Calculated properties

We ran PET-MAD-S 1.6 (machine-learned potential) on Sn₂GeSe₃ in P3̄m1, #164 and found that its formation energy from the elements is -0.31 eV atom⁻¹.
We ran PET-OMAD-S+D3(BJ) (machine-learned potential) on ε-InSe in P-6m2 (+2% biaxial strain in the (0001) plane) (remark: without LO-TO splitting) and found that its highest phonon wavenumber at q = 0 (without LO–TO splitting) is 220 cm^-1. When unstrained InSe (P-6m2) is measured, the highest zone-centre phonon is 226 cm⁻¹ (Raman scattering).
When FeAs in P63/mmc (on the lattice of FeSb) is calculated with PBEsol, the total magnetic moment per atom is 1.01 μB/atom.
When Ta2Nb3C5 in Immm (-1.5% uniaxial strain along [100]) is calculated with PET-OMAD-S (machine-learned potential), the elastic strain energy is 2.404 meV atom⁻¹ and the uniaxial stress (tension positive) is -4.782 GPa.